Simulation summary

Pt₂Tl₄S₂TeSe in Cm by GGA-PBEsol (remark: without LO-TO splitting) → highest-frequency Γ mode without LO–TO splitting 310 cm-1
W₂Hf₃ in R-3m by GGA-PBEsol (remark: without LO-TO splitting) → highest-frequency Γ mode without LO–TO splitting 183 cm-1
PtTa in P4/nmm, +3% biaxial strain parallel to (100), zero out-of-plane strain by GGA-PBEsol (remark: without LO-TO splitting) → highest-frequency Γ mode without LO–TO splitting 166 cm-1
Sn2Si3 in Imm2, at 6 GPa by r²SCAN (remark: without LO-TO splitting) → highest-frequency Γ mode without LO–TO splitting 484 cm-1
Ca₂NaPO in P4/mmm by GGA-PBEsol (remark: without LO-TO splitting) → highest-frequency Γ mode without LO–TO splitting 492 cm-1
Ca₂RbCsP₂ in P4mm by GGA-PBEsol (remark: without LO-TO splitting) → highest-frequency Γ mode without LO–TO splitting 246 cm-1
CuPd₂ in I4/mmm by EAM (force field) (remark: without LO-TO splitting) → highest-frequency Γ mode without LO–TO splitting 208 cm-1
Al₃Ga₂P₃As₂ in Imm2 by r²SCAN (remark: without LO-TO splitting) → highest-frequency Γ mode without LO–TO splitting 432 cm-1
Zr₃S₂Se₄ in R3, +2% uniaxial deformation along [0001] by rVV10 (remark: without LO-TO splitting) → highest-frequency Γ mode without LO–TO splitting 289 cm-1
PbS₂ in Pnnm by GGA-PBEsol (remark: without LO-TO splitting) → highest-frequency Γ mode without LO–TO splitting 485 cm-1
Al₃Ir₂Ca in P4/mmm by HSE (remark: without LO-TO splitting) → highest-frequency Γ mode without LO–TO splitting 423 cm-1
GaAlAg₂SSe₃ in P1 by PET-OMAD-S (machine-learned potential) (remark: without LO-TO splitting) → highest-frequency Γ mode without LO–TO splitting 401 cm-1
ZnMnNiSr in R3m by HSE (remark: without LO-TO splitting) → highest-frequency Γ mode without LO–TO splitting 216 cm-1
Co₂Al₃ in P-3m1 by EAM (force field) (remark: without LO-TO splitting) → highest-frequency Γ mode without LO–TO splitting 366 cm-1
CoSi₂N₂S₂ in C2/m, pressurized to 2 GPa by r2SCAN+rVV10 (remark: without LO-TO splitting) → highest-frequency Γ mode without LO–TO splitting 953 cm-1
Zn₃Mg₄O₇ in I4/mmm by GGA-PBEsol (remark: without LO-TO splitting) → highest-frequency Γ mode without LO–TO splitting 635 cm-1
Ba2ZnO2ClBr in I4mm by SevenNet-l3i5+D3(BJ) (machine-learned potential) (remark: without LO-TO splitting) → highest-frequency Γ mode without LO–TO splitting 378 cm-1
AlNaGe in F-43m by PET-OMAD-S (machine-learned potential) (remark: without LO-TO splitting) → highest-frequency Γ mode without LO–TO splitting 254 cm-1
delafossite AgInO2 in R-3m, +1.2% uniaxial strain along [1-100] by PET-OMat-S (machine-learned potential) (remark: without LO-TO splitting) → highest-frequency Γ mode without LO–TO splitting 560 cm-1; vs measured: unstrained AgInO2 (3-layer polytype, R-3m): highest zone-centre phonon = 614 cm⁻¹ (powder, Raman)
Cd₂SnSSe₂ in P3m1 by LDA (remark: without LO-TO splitting) → highest-frequency Γ mode without LO–TO splitting 208 cm-1
TiCs₂F₄Cl₂ in C2/m, pressurized to 3 GPa by r²SCAN (remark: without LO-TO splitting) → highest-frequency Γ mode without LO–TO splitting 591 cm-1
PdIr₂Y₃ in P4/mmm by GGA-PBEsol (remark: without LO-TO splitting) → highest-frequency Γ mode without LO–TO splitting 200 cm-1
GeSiCSn in R3m by GGA-PBEsol (remark: without LO-TO splitting) → highest-frequency Γ mode without LO–TO splitting 715 cm-1
IrN₂ in P2₁/c, -1.5% uniaxial deformation along [100] by B3LYP+SOC (remark: without LO-TO splitting) → highest-frequency Γ mode without LO–TO splitting 927 cm-1